Computed values

| Crystal | Symmetry | System | Functional | Remark | Result | experimental value |
|---|---|---|---|---|---|---|
| orthorhombic ordered PbS0.25Se0.75 | Cmmm | - | optB88-vdW | - | calculated widest gap near the Fermi level 0.321 eV; calculated gap between filled and empty levels 0.321 eV | - |
| cubic Hf3N4 | I-43d | Ag substituting for Hf, 1 in 24 | HSE06 hybrid DFT | - | calculated widest gap near the Fermi level 1.312 eV; calculated gap between filled and empty levels 0.000 eV | undoped Hf3N4 (cubic (c-Hf3N4), I-43d): band gap = 1.8 eV |
| HgZnSTe | I212121 | neutral S interstitial, 32-atom cell | HSE06 hybrid DFT | - | calculated widest gap near the Fermi level 1.270 eV; calculated gap between filled and empty levels 1.270 eV | - |
| orthorhombic Na2Tl6TeBr7 | Imm2 | closely spaced dopants | r2SCAN meta-GGA | doubtful | calculated widest gap near the Fermi level 0.866 eV; calculated gap between filled and empty levels 0.866 eV | - |
| BeGaAlSe4 | I-4 | - | r2SCANh | - | calculated widest gap near the Fermi level 2.901 eV; calculated gap between filled and empty levels 2.901 eV | - |
| monoclinic AuGaSe2 | Cc | neutral missing Ga atom, 32 atoms per supercell | DSH | doubtful: the moment doesn't fit the electron count, so bands are partly filled on this k-mesh | calculated widest gap near the Fermi level 0.993 eV; calculated gap between filled and empty levels 0.000 eV; net spin moment of the cell 0.750 μB; largest spin moment on one atom 0.253 μB | - |
| rhombohedral SrB2PtO6 | R-3 | - | HSE06 hybrid DFT | - | calculated widest gap near the Fermi level 4.120 eV; calculated gap between filled and empty levels 4.120 eV | - |
| rhombohedral KICl2 | R-3m | neutral H at an interstitial site, 28 atoms per supercell | r2SCAN meta-GGA | - | calculated widest gap near the Fermi level 1.080 eV; calculated gap between filled and empty levels 1.080 eV | - |
| Ag2In2SiSe6 | Cc | - | r2SCAN+D4 | - | calculated widest gap near the Fermi level 0.986 eV; calculated gap between filled and empty levels 0.986 eV | optical gap = 1.72 eV (single crystal, 200 K) |
| tetragonal ScSi2TaO8 | I-4 | Zr substituting for Sc, 1/4 substitution | DSH | doubtful: the k-mesh, or the interpolation on it, may be too coarse | calculated widest gap near the Fermi level 5.108 eV | - |
| orthorhombic B4N3P | Amm2 | neutral missing P atom, 64 atoms per supercell | HSE06 hybrid DFT | - | calculated widest gap near the Fermi level 0.939 eV; calculated gap between filled and empty levels 0.939 eV; net spin moment of the cell 1 μB; largest spin moment on one atom 0.114 μB | - |
| triclinic CuInBrI3 | P1 | Se substituting for I (site 3 of 3), 1/15 substitution | r2SCAN+D4 | - | calculated widest gap near the Fermi level 1.555 eV; calculated gap between filled and empty levels 0.196 eV | - |
| monoclinic Cs4HClBr2 | P2/m | I substituting for Br (site 2 of 2), 1/8 substitution | r2SCAN meta-GGA | - | calculated widest gap near the Fermi level 3.685 eV; calculated gap between filled and empty levels 3.685 eV | - |
| Sr2GeO4 | P21/c | Ga substituting for Ge, 1 in 4 | GGA-PBEsol | - | calculated widest gap near the Fermi level 2.993 eV; calculated gap between filled and empty levels 0.457 eV | - |
| tetragonal CuBS2 | I-42d | Ti substituting for Cu, 1/10 substitution | HSE06 hybrid DFT | - | calculated widest gap near the Fermi level 1.087 eV; calculated gap between filled and empty levels 0.050 eV; net spin moment of the cell 2.98 μB; largest spin moment on one atom 1.740 μB | CuBS2 (I-42d): optical gap = 3.61 eV (at an unstated temperature, by diffuse reflectance, on a powder) |
| orthorhombic In3GaAs2Sb2 | Amm2 | - | CAM-B3LYP | doubtful | calculated widest gap near the Fermi level 1.760 eV; calculated gap between filled and empty levels 1.760 eV | - |